PET-OMat-S (machine-learned potential) run on Cs2SiS3 (space group C2/m), +1% uniaxial strain along [100] finished: mean atomic volume = 35.3 Å^3/atom
r²SCAN run on LaZrSbO6 (space group P312, No. 149) finished: mean atomic volume = 14.5 Å^3/atom
LDA run on scandium sesquioxide (space group R3m, No. 160) finished: mean atomic volume = 11.7 Å^3/atom; vs experimental value: Sc2O3 (Ia-3): volume 11.96 Å³/atom (diffraction)
PBEsol run on Au2In3Sb2 (space group Fmm2, No. 42) finished: mean atomic volume = 22.8 Å^3/atom
r²SCAN run on CoCu (space group P4/nmm, No. 129), 10 GPa finished: mean atomic volume = 10.7 Å^3/atom
PBEsol run on TiNi2Zn3 (space group P4/mmm, No. 123) finished: mean atomic volume = 12.6 Å^3/atom
MACE-MPA-0+D3(BJ) (machine-learned potential) run on AsSeCl (space group P2_1/m, No. 11) finished: mean atomic volume = 25.4 Å^3/atom
LDA run on bromine azide (space group Cmc2_1, No. 36), 4 GPa finished: mean atomic volume = 13.7 Å^3/atom
PBEsol run on calcite-type FeBO3 (space group R-3c) finished: mean atomic volume = 8.8 Å^3/atom; vs experimental value: volume 8.95 Å³/atom (diffraction)
HISS run on Ba2Pt4Sn3Bi (space group P-4m2, No. 115) finished: mean atomic volume = 24.5 Å^3/atom
EAM (force field) run on FeCo3Pd3 (space group Cm) finished: mean atomic volume = 12.9 Å^3/atom
r²SCAN run on Mg2Cd3S3Se2 (space group R3m, No. 160) finished: mean atomic volume = 25.6 Å^3/atom